Simulation summary

* cubic WRu3 (No. 221): N12 volume per atom 14.0 A^3/atom
* monoclinic HfSn2GeO8 (No. 10): r2SCAN meta-GGA volume per atom 11.5 A^3/atom
* Cs2Ba2AsSb (P4mm), at 1 GPa: r2SCAN+D4 volume per atom 45.9 A^3/atom
* tetragonal SrRuGe3 (No. 107): PET-OMat-S (machine-learned potential) volume per atom 20.9 A^3/atom
* Ti2TaC3 (Immm): GGA-PBEsol volume per atom 10.3 A^3/atom
* cubic NiCuTe (No. 216): GGA-PBEsol volume per atom 16.1 A^3/atom
* monoclinic Zn4SSeTe2 (No. 8), -3% [010] uniaxial strain: Stillinger-Weber (force field) volume per atom 24.7 A^3/atom
* orthorhombic CsRbLi4BiSb (No. 25), at p = 2 GPa: vdW-DF2 volume per atom 29.9 A^3/atom
* monoclinic SnF2Cl2 (No. 13), at p = 4.5 GPa: r2SCAN+rVV10 volume per atom 17.6 A^3/atom
* In3Al4P7 (R3m): GGA-PBEsol volume per atom 22.5 A^3/atom
* Mo2RuAg (P4mm): r2SCAN+D3(BJ)-ATM volume per atom 15.6 A^3/atom
* hexagonal copper monosulfide (No. 186), +1.2% (0001) biaxial strain: GGA-PBEsol volume per atom 17.0 A^3/atom [experiment: unstrained CuS (P63/mmc): volume = 17.01 Å³/atom (diffraction)]
* orthorhombic LaHgS2 (No. 51): N12 volume per atom 24.5 A^3/atom
* orthorhombic barium thiosilicate (No. 40): MACE-MPA-0 (machine-learned potential) volume per atom 29.5 A^3/atom
* rhombohedral K2LiAs (No. 160): GGA-PBEsol volume per atom 29.9 A^3/atom
* Zn3SSe2 (P3m1): MACE-MPA-0 (machine-learned potential) volume per atom 22.6 A^3/atom
* hexagonal Ti3Cu4Ga2 (No. 189): r2SCAN+SOC volume per atom 14.1 A^3/atom
* cubic MoMn2Al (No. 225): r2SCAN meta-GGA (remark: doubtful) volume per atom 14.5 A^3/atom
* tetragonal ordered In0.5Al0.5P (No. 122): GFN1-xTB (tight binding) volume per atom 23.7 A^3/atom
* In2Ga2Sb3As (P4mm): PET-OMAD-S (machine-learned potential) volume per atom 24.4 A^3/atom
* tetragonal Zr4AuIn3 (No. 123): vdW-DF2 volume per atom 23.2 A^3/atom
* chalcopyrite magnesium silicon arsenide: GGA-PBEsol volume per atom 23.4 A^3/atom
* tetragonal VIr2Rh (No. 123), +1% (110) biaxial strain: GGA-PBEsol volume per atom 13.7 A^3/atom
* tetragonal Rb2HgGeSe4 (No. 121): AM05 volume per atom 30.5 A^3/atom
* Zn2GaPN4 (I-4), +3% biaxial strain in the (001) plane: HSE06 hybrid DFT volume per atom 10.9 A^3/atom
* tetragonal Ti2Mo2GeSi (No. 99): HSE06 hybrid DFT volume per atom 15.5 A^3/atom
* tetragonal Ba2SrIn (No. 123): rev-vdW-DF2 volume per atom 47.9 A^3/atom
* beta-tin, -2% (110) biaxial strain: HSE06 hybrid DFT volume per atom 26.7 A^3/atom [experiment: unstrained Sn (I41/amd): volume = 27.05 Å³/atom (diffraction)]
* rhombohedral Y2ScAlS6 (No. 146): TM volume per atom 21.5 A^3/atom
* rhombohedral ordered Si2.5Ge1.5C (No. 160), at p = 4 GPa: optB86b-vdW volume per atom 16.2 A^3/atom
* monoclinic ordered PtSi0.75Ge0.25 (No. 6): SevenNet-0 (machine-learned potential) volume per atom 15.9 A^3/atom
* monoclinic Sr3Ag2PdZn3Ga3 (No. 8): r2SCAN meta-GGA volume per atom 23.5 A^3/atom